Formula	Symmetry	Method	Remark	Bulk elastic modulus [GPa]	expt.
Na2InGaS4	I-42m	DFT-PBEsol	-	42	-
Ge3Pb3C2	Cm	PET-OMat-S (machine-learned potential)	-	45	-
AlHfPd2	P4/mmm	MACE-MPA-0 (machine-learned potential)	-	143	-
SrCO3	P21/m	DFT-PBEsol	-	61	SrCO3 (Pnma): bulk modulus = 64 GPa (Brillouin scattering)
Bi8Te9S3	Pm	PET-OMAD-S+D3(BJ) (machine-learned potential)	-	30	-
Zr4InSnN2	P-6m2	PET-OMat-S (machine-learned potential)	-	128	-
YV2Sn2	I4/mmm	DFT-HSE06	doubtful: the cell is unstable against strain in DFT	108	-
TiOs2Pb	Fm-3m	PET-MAD-S 1.6 (machine-learned potential)	-	201	-